α-GeSe (space group Pnma), sheet, 4 layers | HSE06@PBE | EA 3.51 eV [measured: GeSe (Pnma): electron affinity = 4.27 eV (ionisation energy less the band gap)]
Ga2CaC2 (space group P2/m), (110) surface, 7.7 Å thick film | DFT-PBE | average nearest-neighbor distance 2.074 angstrom | slab thickness between the outermost nuclei 5.053 angstrom | separation of the closest pair of atoms 1.918 angstrom
Zr2CN (space group R-3m), (11-20) surface, 8.2 Å thick film | DFT-PBEsol | workfunction 3.13 eV
molybdenum disulphide, 2D sheet, in-plane strain ε_xx = ε_yy = -2.4% | RPBE | EA 3.81 eV
FeGa3 (space group P42/mnm), (100) surface, 12.4 Å film | DFT-PBEsol (remark: doubtful) | average nearest-neighbor distance 2.363 angstrom | slab thickness between the outermost nuclei 10.82 angstrom | separation of the closest pair of atoms 2.243 angstrom
AlInO3 (space group R32), Pb dopant on an In site (PbIn), substituted fraction x = 1/8 | DFT-PBE | substitution energy E_sub 2.66 eV
CsSbO2 (space group C2/c), (001) surface, 9.4 Å thick film | BLYP+D3 | valence band maximum below the vacuum level 3.75 eV
NiIrSi2 (space group Pmm2), (110) surface, 4.5 Å thick film | SevenNet-0 (machine-learned potential) | γ_surf 0.79 J/m^2